Simulation summary

DFT (r2SCAN) run on SnSi2O6 in C2, lattice parameters set to GeSi2O6 values finished: theoretical minimum direct band gap = 4.270 eV
DFT (LDA) run on HfSnS2Se2 in P2/m, +1.5% (100) biaxial strain finished: theoretical band-gap energy = 0.00 eV
DFT (PBEsol) run on InGaO3 in R3c, [11-20] axis strained uniaxially by +0.8% (remark: without LO-TO splitting) finished: highest Γ-point phonon frequency = 629 cm-1
DFT (PBE) run on RuIr3Sn4 in R3 (remark: doubtful: it includes the strain energy of another functional's geometry) finished: E_form = -0.03 eV atom⁻¹
DFT (PBEsol) run on SrAl2SnO6 in I-42m finished: E_form = -2.58 eV atom⁻¹
DFT (PBE) run on LaAuGa3 in I-4m2 finished: DOS near E_F (about ±0.2 eV) = 0.263 states/eV per atom
PET-OMat-S (machine-learned potential) run on thiospinel CuTi2S4 in Fd-3m finished: volume per atom = 17.9 Å3/atom [measured: volume = 17.89 Å³/atom (293 K, diffraction)]
bond-order (force field) run on Cd4Se3Te in P3m1, -2.4% (0001) biaxial strain finished: volume per atom = 28.2 Å3/atom